- Li2CdSiO4 (Pmn21), B substituting for Si, 1 in 4: MACE-MPA-0+D3(BJ) (machine-learned potential) energy of substitution 3.53 eV
- ordered MoSSe<sub>0.5</sub>Te<sub>0.5</sub>, phosphorus incorporated on the selenium sublattice in a sheet, 1 in 6: HSE06 (remark: doubtful) electron affinity (EA) 4.76 eV
- Zr<sub>4</sub>NiZn<sub>3</sub> (P4/mmm), (110) surface, 6.9 Å film: r2SCAN average nearest-neighbor distance 2.763 Å, film thickness measured between the outermost atomic centers 4.862 Å, minimum nearest-neighbour distance 2.542 Å
- SrAg<sub>2</sub>Al<sub>2</sub> (P4/nmm), (110) surface, 4.4 Å film: HSE06 WF 3.39 eV
- IrBr<sub>3</sub> (C2/m): r2SCAN+rVV10 density 6.851 g cm⁻³, average nearest-neighbor distance 2.490 Å, lattice constant a 6.350 Å, lattice constant b 11.00 Å, c 6.318 Å, lattice parameter β (conventional cell) 108.4 °; vs observed: density = 6.82 g/cm³ (monoclinic, 298 K), a = 6.3, b = 10.98, c = 6.34 Å (X-ray diffraction, on the paper's own axes)
- K<sub>2</sub>CuNbSe<sub>4</sub> (Fddd), (010) surface, 10.0 Å film: HSE06 electron affinity (EA) 3.40 eV
- InGa3BP5 (R3m): HISS computed E<sub>g</sub>^dir 1.232 eV, harmonic mean of the directional hole effective masses 0.301 m0
- Sc<sub>2</sub>PbHfO<sub>6</sub> (R3), neutral vacancy on the oxygen sublattice (site 2 of 2), 40-atom cell, from the pure elements: PBEsol defect formation enthalpy ΔH<sub>f</sub> 6.00 eV
- Pb7SnS6Se2 (P2/m), neutral Pb vacancy (site 5 of 5), 32-atom cell: LDA computed energy of the lowest unoccupied state relative to the highest occupied state 0.000 eV
- Sc<sub>2</sub>As (P-62m): LDA volume per atom 18.8 Å³/atom
- AuIn<sub>2</sub>Sn<sub>2</sub>Sb (R-3m), (11-20) surface, 10.7 Å film: r2SCAN (remark: doubtful) DOS near E<sub>F</sub> (about ±0.2 eV) 0.492 states/eV per atom
- V3B2 (P4/mbm), Br substituting for B, 1 in 12: AM05 (remark: doubtful: it includes the strain energy of another functional's geometry) energy of substitution 4.88 eV